- PdSr2 in I4/mcm, tetragonal: GGA-PBEsol (remark: without LO-TO splitting) highest optical phonon frequency at Γ 135 cm⁻¹
- NaGaAs in C2/m, -1% biaxial strain in the (001) plane: r²SCAN (remark: without LO-TO splitting) highest optical phonon frequency at Γ 269 cm⁻¹
- SC16 GaAs in Pa-3: GGA-PBEsol (remark: without LO-TO splitting) highest optical phonon frequency at Γ 248 cm⁻¹ [observed: GaAs (F-43m): highest zone-centre phonon 269.1 cm⁻¹ (polycrystal, 295 K, micro-Raman)]
- AlIn4P3Sb2 in Imm2, orthorhombic, on the lattice of In4AlAs3Sb2: GGA-PBEsol (remark: without LO-TO splitting) highest optical phonon frequency at Γ 335 cm⁻¹
- PdPt2LaSi2 in P-3m1, trigonal: GGA-PBEsol (remark: without LO-TO splitting) highest optical phonon frequency at Γ 326 cm⁻¹
- NbRh2Zn in I4/mmm: GGA-PBEsol (remark: without LO-TO splitting) highest optical phonon frequency at Γ 218 cm⁻¹
- NiAs-type MgSe in P63/mmc: PET-OMAD-S (machine-learned potential) (remark: without LO-TO splitting) highest optical phonon frequency at Γ 360 cm⁻¹
- AuBa2P in Fm-3m, cubic, +1.5% biaxial strain in the (111) plane, other dimensions held: r²SCAN (remark: without LO-TO splitting) highest optical phonon frequency at Γ 137 cm⁻¹
- TaLaCa2O6 in R-3, rhombohedral: GGA-PBEsol (remark: without LO-TO splitting) highest optical phonon frequency at Γ 752 cm⁻¹
- RuLu2LiO6 in P2_1/c, monoclinic, -1.6% uniaxial strain along [010]: GGA-PBEsol (remark: without LO-TO splitting) highest optical phonon frequency at Γ 677 cm⁻¹
- GaPt2Zr2Sb in I-42d, tetragonal, +1.6% uniaxial strain along [110]: r²SCAN (remark: without LO-TO splitting) highest optical phonon frequency at Γ 232 cm⁻¹
- Al3Zn in C2/m, monoclinic: HSE (remark: without LO-TO splitting) highest optical phonon frequency at Γ 313 cm⁻¹
- AlZr2Ti in I4/mmm, tetragonal: GGA-PBEsol (remark: without LO-TO splitting) highest optical phonon frequency at Γ 275 cm⁻¹
- Al2ZnSiN4 in Pm, monoclinic: HSE (remark: without LO-TO splitting) highest optical phonon frequency at Γ 967 cm⁻¹
- HfCo3B in Pm-3m: MACE-MPA-0 (machine-learned potential) (remark: without LO-TO splitting) highest optical phonon frequency at Γ 631 cm⁻¹
- Ag5La in F-43m, cubic: GGA-PBEsol (remark: without LO-TO splitting) highest optical phonon frequency at Γ 242 cm⁻¹
- In2Te in Cmcm, orthorhombic: PET-OMat-S (machine-learned potential) (remark: without LO-TO splitting) highest optical phonon frequency at Γ 100 cm⁻¹
- AlIn3N2As2 in R3m, rhombohedral: PET-OMat-S (machine-learned potential) (remark: without LO-TO splitting) highest optical phonon frequency at Γ 506 cm⁻¹
- ZnHgCd2S4 in Pmm2, orthorhombic: GGA-PBEsol (remark: without LO-TO splitting) highest optical phonon frequency at Γ 307 cm⁻¹
- Mg2Zn3STe4 in R3m: PET-OMAD-S+D3(BJ) (machine-learned potential) (remark: without LO-TO splitting) highest optical phonon frequency at Γ 327 cm⁻¹
- Mo2Ru3Cu2Rh in Amm2: GGA-PBEsol (remark: without LO-TO splitting) highest optical phonon frequency at Γ 256 cm⁻¹
- AlCuNiTi in F-43m, cubic, at 8 GPa: vdW-DF-cx (remark: without LO-TO splitting) highest optical phonon frequency at Γ 334 cm⁻¹
- Ag4NiRh in Pmmm, orthorhombic, on the lattice of RhPdAg4: r²SCAN (remark: doubtful; without LO-TO splitting) highest optical phonon frequency at Γ 174 cm⁻¹
- In4B2N4AsP in Cm: GGA-PBEsol (remark: without LO-TO splitting) highest optical phonon frequency at Γ 918 cm⁻¹